First-principles data

1. Mg₄S₂I₃Br (Cm, monoclinic): rVV10 volume 26.4 Å^3/atom
2. In₃GaNSb₃ (Pm, monoclinic): DFT-r2SCAN enthalpy of formation -0.05 eV per atom
3. Cr₄Cd₂CAs (P3̄m1, trigonal): PET-OMat-S (machine-learned potential) (remark: not the ground state; doubtful: it relaxed to a cell whose proportions differ from the given one's by over 8%) C44 48.95 GPa, VRH Poisson's ratio 0.215, vL (polycrystal) 4.198 km s⁻¹, polycrystalline transverse sound velocity 2.528 km s⁻¹, θD from elastic constants 337.4 K
4. NaSrGeNbO₆ (F4̄3m, cubic): DFT-PBEsol (remark: without LO-TO splitting) top zone-centre optical mode 874 1/cm
5. W₃MoSe₂Te₆ (P3m1, trigonal): r2SCAN+rVV10 enthalpy of formation -0.24 eV per atom
6. ScKSnS₄ (Imma, orthorhombic): PET-OMat-S (machine-learned potential) lowest q = 0 optical phonon frequency ν_opt (minus sign if imaginary) 59.77 1/cm
7. HfZrMoTiO8 (P222), -0.8% uniaxial strain along [010]: DFT-HSE06 volume 10.5 Å^3/atom
8. Ca₂HgO₂Br₂ (C2/m, monoclinic): DFT-r2SCAN a-axis lattice constant 12.08 Å, unit cell dimension b 3.779 Å, cell length c 8.175 Å, calculated density 5.253 g cm⁻³, mean nearest-neighbor separation 2.435 Å, lattice parameter β (conventional cell) 126.8 degrees
9. TlSe-type InGaSe₂ (I4/mcm, tetragonal), +3.6% biaxial strain in the (001) plane: PET-OMat-S (machine-learned potential) total energy per atom referenced to zero strain 8.883 meV/atom, mean in-plane stress σ∥ (positive = tensile) 1.363 GPa
10. thortveitite-type manganese pyrovanadate, -2.4% biaxial strain in the (001) plane: r2SCAN+rVV10 magnetic moment per atom 0.91 μ_B/atom
11. AlTaN₂O (P4mm, tetragonal), at 10 GPa: HSE12s+SOC computed electronic band gap 2.17 eV
12. lithium thiogallate (I4̄2d, tetragonal): DFT-r2SCAN volume 19.9 Å^3/atom; vs experiment: LiGaS2 (Pna21): volume = 19.90 Å³/atom (diffraction)
13. NiMoF₆ (R3̄, rhombohedral): DFT-PBEsol volume 12.7 Å^3/atom
14. Pb5CdS3Te3 (P3m1): DFT-PBEsol strong-absorption onset (α = 10 μm⁻¹) 1.173 eV, reflectivity at 589 nm 60.12 %, refractive index at 589 nm 5.966, Im(ñ) at 589 nm 3.363, refractive index at 193 nm 1.232, Im(ñ) at 193 nm 1.726
15. WFeIr₆ (P4/mmm, tetragonal): DFT-r2SCAN K0 341 GPa
16. InB3N4 (Cm): RPA@r2SCAN enthalpy of formation -0.67 eV per atom
17. Tl₄CdHgSi₂Te₈ (P4̄2m, tetragonal): SCAN strong-absorption onset (α = 10 μm⁻¹) 1.629 eV, reflectivity at 589 nm 38.59 %, refractive index at 589 nm 4.066, refractive index at 193 nm 1.237, Im(ñ) at 193 nm 2.197
18. Mg2CuAlS4 (I-42m): DFT-PBEsol average electron effective mass 0.23 m_0
19. ScGa₂AlN₄ (I4̄, tetragonal): r2SCAN-L harmonic average of the effective mass of holes over crystal directions 2.830 m_0
20. Ni2Au (P-3m1), on the lattice of Rh2Au: PET-OMat-S (machine-learned potential) GH 25.98 GPa, VRH Young's modulus 68.60 GPa, C11 141.1 GPa, C12 78.28 GPa, C13 32.95 GPa, C33 66.72 GPa
21. Ba₂CaB₆O₁₂ (R3̄, rhombohedral): DFT-r2SCAN average electron effective mass 0.55 m_0
22. Ga₈N₄P₂SbAs (Cm, monoclinic): DFT-PBEsol volume 16.6 Å^3/atom
23. TaMo3S4Te4 (Pm): r2SCAN+D3(BJ) N(E) within ~0.4 eV of EF 0.286 states/eV per atom
24. magnesium indium sulfide (P6₃mc, hexagonal): r2SCAN+D3(BJ) computed minimum vertical band gap 1.001 eV